First-principles data

With r2SCANh, we obtain for Nb16HgCa7O32 (Cm) a formation energy from the elements of -2.8 eV/atom.
Calculations on the (001) surface plane of Pd2Ta3 (I4/mmm) with RPBE yield a RPBE adsorption energy of O of -0.12 eV.
Experimentally, C22F14 (P21/c) has an optical gap of 1.78 eV (film, spectroscopic ellipsometry). With HSE06, we obtain for perfluoropentacene (C22F14) (P21/c) a calculated minimum direct band gap of 0.75 eV.
Calculations on CuZr3O (Cmcm) with r2SCAN+rVV10 yield a calculated E_g of 0.0 eV.
Calculations on NiCoSi4 (P4/mmm) with r2SCAN yield a theoretical density of 5.03 g/cm3, a cohesive energy of 5.10 eV/atom and a DOS at the Fermi level of 0.168 per eV per atom.
With r2SCAN, we obtain for the (010) surface plane of CuCoZr (Cmcm) (spin-unpolarized) a γ_surf of 2.1 J m⁻².
With derived from HSE06, and from a hydrogen-like model (on r2SCAN+rVV10's band mass), and from the study of a defect (r2SCAN+rVV10, against HSE06's band edges), we obtain for Mg on Bi's site in Bi4As2Se3 (P-3m1) an ionized Mg impurity formation energy for E_F at the top of the valence band of 1.06 eV.
Calculations on LaGeS3 (P21/c) with HSE06 yield a calculated E_g of 2.9 eV.
Calculations on Sc2La2SrO7 (I4/mmm) with QSGW yield a minimum direct band gap (QSGW) of 6.77 eV.
Calculations on the (0001) surface plane of V3K3O8 (P-3m1) with r2SCAN+U+rVV10 yield a γ_surf of 0.5 J m⁻².
Calculations on the (001) surface plane of Al3Ta2 (C2/m) with r2SCAN yield a γ_surf of 1.9 J m⁻².
Calculations on SrSiF6 (R-3) with r2SCAN yield a shear modulus of 12 GPa and a Young modulus of 28 GPa.
With a search for hops corrected in HSE06 (with a learned potential, which alone relaxed some or all structures), we obtain for Rb2AlF5 (P4/mmm) (ion: F, by: vacancy, directions: 3) an E_m(V_F) for 3D percolation (HSE06) of 1.296 eV.
With r2SCAN, we obtain for HoPdAs (Pnma) (remark: 4f levels left out) a calculated E_g of 0.0 eV.
Calculations on GaFeTeO6 (P-31c) with r2SCANh yield a magnetic moment per atom of 0.0 μ_B/atom.
Calculations on the (100) surface plane of BiRuHf (F-43m) with r2SCAN yield a γ_surf of 1.2 J m⁻².
With r2SCAN, we obtain for the (20-21) surface plane of Al5V (P6322) a γ_surf of 1.5 J m⁻².
Calculations on Ti5N4 (R-3m) with HSE06 yield a calculated E_g of 0.0 eV.
With r2SCAN+rVV10, we obtain for selenium tetrafluoride (P212121) a formation energy from the elements of -1.8 eV/atom.
With HSE06 without dispersion (on r2SCAN+rVV10's structures), we obtain for AlAsSe3 (Cmc21) (scheme: MBD-FI, parts: layers) a HSE06 exfoliation energy without dispersion correction of -1.1 meV/Å^2.
With r2SCAN+U+rVV10, we obtain for the (30-32) surface plane of CrInTeO6 (P321) a semilocal IP of 6.79 eV and an electron affinity at the semilocal level of 4.62 eV.
Calculations on the (001) surface plane of In3Ag4K2 (C2/m) with the study of adsorption in BEEF-vdW (on RPBE's structures) yield a BEEF-vdW ensemble uncertainty in the H adsorption energy of 0.05 eV, a BEEF-vdW ensemble uncertainty in the Cl adsorption energy of 0.29 eV and a σ_BEEF-vdW(ΔE_ads(H) − ΔE_ads(Cl)) of 0.29 eV.
Calculations on Pd15TcSe32 (P-1) with r2SCAN yield a bulk modulus B_0 of 55 GPa.
Calculations on Ga2Ti6O (Fm-3m) with r2SCAN yield a calculated minimum direct band gap of 0.21 eV.
With r2SCAN, we obtain for the (100) surface of Mg15PdS16 (Im-3m) a γ_surf of 0.5 J m⁻².
With HSE06, we obtain for rubidium hydrosulfide (P21/m) a calculated E_g of 4.3 eV.
With r2SCAN, we obtain for the (20-21) surface plane of Sn2GaMg6 (P-62m) a γ_surf of 0.7 J m⁻².
With r2SCAN, we obtain for the (103) surface plane of V3TiC (Pnma) a workfunction of 3.8 eV.
With HSE06, we obtain for cesium hexafluorohafnate (P-3m1) a calculated minimum direct band gap of 9.58 eV and a calculated band gap including spin-orbit coupling of 9.53 eV.
With PBEsol, we obtain for the (21-30) surface plane of InAcCa (P63/mmc) a workfunction of 3.1 eV.
Measurements on Pr2O3 (P-3m1) find a band gap of 3.8 eV (hexagonal). Calculations on hexagonal praseodymium(III) oxide with HSE06 (remark: 4f levels left out) yield a calculated minimum direct band gap of 5.55 eV and a calculated band gap including spin-orbit coupling of 5.18 eV.
With r2SCAN, we obtain for the (130) surface plane of Ga3Pt2Ba (Cmcm) a workfunction of 3.2 eV.